Benchmark for xanthoconite Ag3AsS3

### Volume
| source | value | notes |
|---|---|---|
| DFT-r2SCAN | 21.73 Å³/atom | calculated |
| SevenNet-0 (machine-learned potential) | 22.79 Å³/atom | calculated |
| DFT-HSE06 | 22.54 Å³/atom | calculated |
| DFT (LDA) | 19.69 Å³/atom | calculated |
| expt. | 21.53 Å³/atom | diffraction |
| expt. | 21.45 Å³/atom | diffraction |

### Density
| source | value | notes |
|---|---|---|
| DFT-HSE06 | 5.21 g/cm³ | calculated |
| DFT-r2SCAN | 5.39 g/cm³ | calculated |
| expt. | 5.54 g/cm³ | xanthoconite |